[r2SCAN] BaAu2InBi (space group I-4m2, #119), Ga incorporated on the In sublattice, substituted fraction x = 1/5: substitution energy = 0.28 eV
[r2SCAN] MoCoGa (space group I4mm, #107), neutral Co vacancy, 27-atom host supercell, chemical potentials taken from the elemental phases (remark: doubtful): defect formation energy = 0.97 eV
[r²SCAN+D3(BJ)] Sc3S2 (space group R-3c), (0001) surface, 8.8 Å film: surface energy = 1.54 J/m²
[r²SCAN+D3(BJ)+SOC] TiTa2WN4 (space group P3m1), (11-20) surface, 4.3 Å film: density of states within about 0.2 eV of the Fermi level = 0.751 states/eV per atom
[r2SCAN] IrGe4 (space group P3_121, #152), Ag incorporated on the Ge sublattice (site 1 of 3), substituted fraction x = 1/24: lattice constant a = 6.228 Å, lattice constant c = 7.830 Å, mean distance from the doped site to its 9 nearest neighbours = 2.823 Å, change in volume per atom = 0.229 %
[PBEsol+DMFT] Ir2CoZn, (110) thin film, around 8 angstroms thick, outermost cobalt swapped out for ruthenium: largest lasting moment of a d shell in the paramagnet = 0.604 μB, largest instantaneous moment of a d shell = 1.570 μB, mass enhancement of the quasiparticles = 1.338
[HSE06] Rb2CdF2Cl2 (space group I4/mmm, #139), (100) slab, slab thickness = 6.9 Å: electron affinity = 1.91 eV
[mBEEF] TaNb6In (space group Pm-3, #200), Ag incorporated on the In sublattice, substituted fraction x = 1/4 (remark: doubtful: it includes the strain energy of another functional's geometry): substitution energy = 1.19 eV
[r2SCAN] In2Ga3BAs6 (space group Pm, #6): density = 5.425 g/cm³, mean distance to the nearest neighbour = 2.359 Å, lattice constant a = 6.964 Å, lattice constant b = 4.011 Å, lattice constant c = 9.852 Å, β of the conventional cell = 90.12 °
[HSE06] chalcopyrite AgAlTe2, W incorporated on the Al sublattice, substituted fraction x = 1/8: theoretical widest gap near the Fermi level = 1.003 eV, theoretical gap between filled and empty levels = 1.003 eV, net spin moment of the cell = 1 μB, largest spin moment on one atom = 0.715 μB [expt.: undoped AgAlTe2 (I-42d): band gap 2.27 eV (300 K, room-temperature measurement quoted from Tell et al.)]
[PBEsol] Au4In2Sb (space group R-3m), (10-11) surface, 15.6 Å film: density of states within about 0.2 eV of the Fermi level = 0.400 states/eV per atom
[HSE06] Ba2GeO4 (space group Ama2, #40): energy of formation = -2.55 eV per atom
[PBEsol] Hf3Zr2C3N2 (space group Cm): density of states within about 0.4 eV of the Fermi level = 0.223 states/eV per atom
[HISS] ScZr2Zn6, (10-10) thin film, ~13 Å slab cut parallel to {11-20} of the hexagonal parent structure, with Li occupying the outermost Zn sites: theoretical band gap = 0.00 eV
[PBEsol] YCuMnGe2 (space group I-4m2, #119), neutral Ge-on-Mn antisite defect, 25-atom host supercell, chemical potentials taken from the elemental phases: defect formation energy = 0.82 eV
[HSE06] CsTbS2 (space group R-3m), (11-20) surface, 4.1 Å film: net moment = 1.50 μB per atom